DFT results

When Si5C3Ge2 (No. 44) (+2% strain applied along the [001] axis) is calculated with GFN1-xTB (tight binding) (remark: doubtful: it relaxed to a cell whose proportions differ from the given one's by over 8%), the volume per atom is 15 A^3/atom.

We ran MACE-MPA-0 (machine-learned potential) on Sc4Fe2InAl (No. 47) (+2.4% isotropic strain within the (010) plane) and found that its volume per atom is 19 A^3/atom.

When Nb2AsP (No. 1) is calculated with DFT (r2SCAN), the volume per atom is 17 A^3/atom.

When WC-type NbN (No. 187) is calculated with DFT (LDA), the volume per atom is 10 A^3/atom. In experiments on it, the volume is 10.44 Å³/atom (diffraction).